Computed values

formula & symmetry & system & method & theoretical band gap [eV] & measured \\
\hline
MoNbCN & Pm & - & DFT-LDA & 0.00 & - \\
Zn$_{4}$Se$_{3}$Te & Cm & - & HSEsol & 1.98 & - \\
NbTiSiGe & Pmmm & at 2.5 GPa & optB88-vdW & 0.00 & - \\
NbWO$_{4}$ & Cmmm & uniaxial [100] strain of -0.75% & DFT (PBE) & 0.00 & - \\
Au$_{2}$PbP$_{2}$ & Cmcm & (010) plane strained biaxially by +1.5% & DFT (PBE) & 0.00 & - \\
GaAl2N3 & Pm & -0.5% uniaxial strain along [010] & HSE06@PBE & 4.31 & GaAl2N3 (alloy, P63mc): band gap 4.87 eV (film, optical transmittance and reflectance) \\
HgZnSe$_{2}$ & P3m1 & - & DFT (PBEsol) & 0.00 & - \\
Mg$_{2}$Zn$_{2}$Si$_{4}$P$_{3}$N$_{5}$ & P1 & uniaxial [100] strain of +2%, laterally clamped & HSE06 hybrid DFT & 2.82 & - \\
Mn$_{2}$PdZn & P4/mmm & same cell size and shape as Mn$_{2}$AuZn & RPBE & 0.00 & - \\
zinc-blende ZnS & F-43m & - & PBE+D3(BJ) & 1.97 & band gap 3.7 eV (sphalerite, 0 K) \\
BaHF & F-43m & - & DFT-LDA & 3.40 & - \\
In3GaSe2S2 & P3m1 & +1.5% biaxial strain in the (0001) plane & HSE06@PBE & 0.57 & - \\
L12 Pd$_{3}$Au & - & biaxially strained by +2% in the (110) plane, cell otherwise fixed & DFT (PBE) & 0.00 & - \\
HfWO5 & Pmn21 & +1% biaxial strain in the (010) plane & HSE06@PBE & 2.39 & - \\
B2NP & P-6m2 & at 6 GPa & DFT-LDA & 0.24 & - \\
LaYGeI$_{2}$ & - & sheet, biaxially strained in plane by -0.75% & DFT (PBE) & 0.29 & - \\
Sr$_{2}$ZrTiO$_{6}$ & I4/m & at 1.5 GPa & DFT (PBE) & 2.57 & - \\
WMoS$_{2}$Se$_{2}$ & P3m1 & (0001) plane strained biaxially by -3.6% & PBE+D3(BJ) & 0.28 & WMoS2Se2 (alloy, P63/mmc): optical gap 1.74 eV (nanostructure, UV-Vis absorbance) \\
w-BN & P63mc & - & GLLB-SC & 7.76 & BN (phase not stated): band gap 6.4 eV (300 K, indirect) \\
alpha-tin monoxide & - & (001) plane strained biaxially by -3% & PBEsol+D3(BJ) & 0.00 & unstrained SnO (P4/nmm): band gap 0.7 eV (indirect, optical absorption) \\
SnSi3O8 & Immm & - & r2SCAN meta-GGA & 4.56 & - \\
WHfS$_{2}$Te$_{2}$ & P$\bar{6}$m2 & same cell size and shape as WReS$_{2}$Te$_{2}$ & PBE+D3(BJ) & 0.00 & - \\
Sn$_{4}$S$_{5}$Se$_{3}$ & R3m & uniaxial [1$\bar{1}$00] strain of -2.25%, laterally clamped & HSE06@PBE & 1.18 & unstrained SnS1.25Se0.75 (alloy, P-3m1): optical gap 1.71 eV (300 K, piezoreflectance) \\
Pb$_{2}$TiNbO$_{6}$ & P4/mmm & (001) plane strained biaxially by -2.25% & RPBE & 0.00 & - \\
Th2CeO6 & Immm & -0.8% uniaxial strain along [001] & r2SCANh & 3.08 & - \\
In$_{4}$As$_{3}$Sb & P3m1 & - & HSE06+D3(BJ)-ATM & 0.00 & - \\
Hg2SnSe2Te & I4/mmm & - & HSE06 hybrid DFT & 0.00 & - \\
WS2 & - & sheet, +1% biaxial strain in its plane & HSE06 hybrid DFT & 2.07 & - \\
NbO$_{2}$ (niobium dioxide) & I4$_{1}$/amd & - & rSCAN & 0.00 & NbO2 (I41/a): band gap 0.88 eV \\
TaMnB$_{2}$ & Amm2 & biaxially strained by +1.5% in the (010) plane, cell otherwise fixed & r2SCAN meta-GGA & 0.00 & - \\
Ti$_{4}$S$_{7}$Se & P3m1 & - & r2SCAN+D3(BJ) & 0.00 & - \\
MgCd$_{2}$ZnO$_{4}$ & R3m & - & LAK & 0.89 & - \\